Simulation summary

We ran DFT (r2SCAN) on a neutral Sc antisite on the Ru site in Sc3RuAl2 (space group P4/mmm) (simulation box of 24 atoms) and found that its average displacement of first-nearest-neighbor atoms away from the defect site is 0.124 Å and its displacement d_max of the most displaced host atom is 0.138 Å.
When the (11-20) surface of SrPdTe (space group P-6m2) (4.6 Å film) is calculated with hybrid DFT (HSE06), the ionisation energy is 4.37 eV.
When a (101)-oriented BaBe2N2 surface (space group I4/mcm) (t_film = 7.0 Å) is calculated with DFT (PBEsol), the conduction band minimum below the vacuum level is 1.93 eV.
In experiments on FeB (Pnma), the saturation moment per atom is 0.549 μB (powder, magnetometry). When FeB (space group Pnma) is calculated with WC, the magnetic moment per atom is 0.55 μB/atom.
When CaYPt4In2 (space group P-6m2) is calculated with PET-OMat-S (machine-learned potential), the heat of formation is -0.85 eV/atom.
We ran mBEEF on a neutral As interstitial in In7PAs4Sb2 (space group P1) (28 atoms per supercell, pure elements as reference) (remark: doubtful: it includes the strain energy of another functional's geometry) and found that its E_form is 2.85 eV.
When a (0001)-oriented Mg4Cu2Zn surface (space group R-3m) (t_film = 21.1 Å) is calculated with DFT (LDA), the theoretical energy band gap is 0.00 eV.
When TiV5Mn4 (space group P4/mmm) is calculated with PET-OMat-S (machine-learned potential), the modulus of rigidity (Hill average) is 93.75 GPa, the polycrystalline Young's modulus (Hill) is 242.9 GPa, the elastic stiffness c11 is 383.0 GPa, the elastic stiffness c12 is 111.6 GPa, the elastic stiffness c13 is 117.0 GPa and the elastic stiffness c33 is 328.7 GPa.
We ran rVV10 on the neutral Se vacancy (site 1 of 7) in V2Pt2SSe7 (space group Pm) (24 atoms per supercell, pure elements as reference) and found that its E_form is 1.13 eV.
We ran DFT (PBEsol) on a (110)-oriented SrRhAuGa2 surface (space group P4/nmm) (t_film = 4.4 Å) and found that its theoretical energy band gap is 0.00 eV.
When a substitutional Pt impurity at the Co site (12-fold site) in Co21B6Sn2 (space group Fm-3m) (1 out of 21) is calculated with PET-OMat-S (machine-learned potential), the substitution energy is 0.13 eV.
We ran r²SCAN-L on the neutral Ba vacancy (site 1 of 2) in Ba3Ru2NiO9 (space group P-3m1) (simulation box of 30 atoms) (remark: not the ground state; doubtful: the moment doesn't fit the electron count, so bands are partly filled on this k-mesh) and found that its net spin magnetisation per cell is 5.586 Bohr magnetons and its largest local spin magnetic moment μ_spin is 1.276 Bohr magnetons.
We ran hybrid DFT (HSE06) on a (010)-oriented CsOsNO3 surface (space group Pnma) (t_film = 3.6 Å) and found that its surface energy γ is 0.10 J m-2.
We ran DFT (PBEsol) on Zr2Rh2Ag (space group P4/mbm) (remark: without LO-TO splitting) and found that its maximum zone-center phonon frequency (no LO-TO splitting) is 233 1/cm.
In experiments on bulk NiTi (austenite, Pm-3m), the band gap is 0 eV (metallic, no gap). When a (010)-oriented NiTi surface (space group Pnma) (t_film = 4.1 Å) is calculated with DFT (LDA), the theoretical energy band gap is 0.00 eV.
We ran rVV10 on a two-dimensional (2D) nanosheet of Sn2S3Te (space group Pmc2_1) (1L nanosheet) and found that its D(E) averaged from about 0.2 eV below to about 0.2 eV above EF is 0.213 states/eV per atom.
We ran SOGGA on a substitutional Hg impurity at the Zn site in Nb3Zn (space group Pm-3n) (1 out of 8) and found that its D(E) averaged from about 0.4 eV below to about 0.4 eV above EF is 1.210 states/eV per atom.
When the neutral Na vacancy in CsNa2CuO2 (space group I4/mmm) (simulation box of 30 atoms) is calculated with hybrid DFT (HSE06), the theoretical largest energy gap near the Fermi level is 3.153 eV, the theoretical energy of the lowest unoccupied state relative to the highest occupied state is 0.000 eV, the net spin magnetisation per cell is 1 Bohr magnetons and the largest local spin magnetic moment μ_spin is 0.103 Bohr magnetons.
We ran SevenNet-l3i5 (machine-learned potential) on the neutral Pd vacancy (14-fold site) in Pd4Bi3 (space group I4/mmm) (supercell size: 35 atoms, chemical potential limit: Pd-rich) and found that its E_form is -0.03 eV.
When a substitutional P impurity at the O site in SrZnO2 (space group P3_121) (1 out of 18) is calculated with DFT (r2SCAN), the net spin magnetisation per cell is 1 Bohr magnetons and the largest local spin magnetic moment μ_spin is 0.377 Bohr magnetons.
We ran DFT (r2SCAN) on AuSnBi2 (space group Pmmn) and found that its lattice parameter along the a axis is 4.002 Å, its unit-cell parameter b is 4.003 Å, its c is 14.57 Å, its ρ is 10.44 g/cm³, its average nearest-neighbor distance is 2.895 Å and its minimum interatomic distance is 2.779 Å.
We ran hybrid DFT (HSE06) on a substitutional W impurity at the Bi site in Ag2SnBiTe4 (space group P2/m) (1 out of 4) (remark: doubtful: a missing or small moment may come from starting with too little spin, or none) and found that its D(E) averaged from about 0.4 eV below to about 0.4 eV above EF is 0.232 states/eV per atom.
We ran DFT (LDA) on the (100) surface of Cs2CdGeTe4 (space group I-42m) (18.0 Å film) and found that its conduction band minimum below the vacuum level is 4.35 eV.
We ran MS2 on Cd substituting for Au (site 3 of 4) in Au4In3Sb3 (space group P3m1) (25% Cd) and found that its D(E) averaged from about 0.4 eV below to about 0.4 eV above EF is 0.418 states/eV per atom.